With DFT (PBEsol), we obtain for BaCoSO (space group Cmcm) an atomic volume of 18.3 A^3/atom.

With DFT (r2SCAN), we obtain for Al<sub>2</sub>NP (space group P3m1) (at 10 GPa) an atomic volume of 13.9 A^3/atom.

Calculations on TaMoS<sub>4</sub> (space group P-6m2) with DFT (LDA) yield an atomic volume of 17.5 A^3/atom.

With DFT (r2SCAN), we obtain for Ni4Si3Ge (space group Pm) an atomic volume of 12.3 A^3/atom.

With rev-vdW-DF2, we obtain for rhombohedral NiSe an atomic volume of 15.9 A^3/atom. Experimentally, NiSe (P63/mmc) has a volume of 15.51 Å³/atom (diffraction).

With DFT (r2SCAN), we obtain for epsilon-HfH<sub>2</sub> an atomic volume of 8.6 A^3/atom. When HfH2 (I4/mmm) is measured, the volume is 8.79 Å³/atom (diffraction).

With DFT (LDA), we obtain for SiWO<sub>5</sub> (space group I4mm) an atomic volume of 14.4 A^3/atom.

With DFT (r2SCAN), we obtain for Pb<sub>3</sub>HgVP<sub>4</sub> (space group P-43m) (at 8 GPa) an atomic volume of 24.5 A^3/atom.

Calculations on Pb<sub>2</sub>AsVO<sub>6</sub> (space group Pmm2) with SevenNet-0 (machine-learned potential) (remark: doubtful: it relaxed to a cell whose proportions differ from the given one's by over 8%) yield an atomic volume of 14.8 A^3/atom.

Calculations on KLiH2Te2 (space group #6) with DFT (PBE) yield an atomic volume of 28.9 A^3/atom.

With PET-OMat-S (machine-learned potential), we obtain for GeHfCSn (space group R3m) (at 3 GPa) an atomic volume of 20.4 A^3/atom.

Calculations on In<sub>3</sub>Ga<sub>3</sub>B<sub>2</sub>N<sub>8</sub> (space group P3m1) with MACE-MPA-0 (machine-learned potential) yield an atomic volume of 11.8 A^3/atom.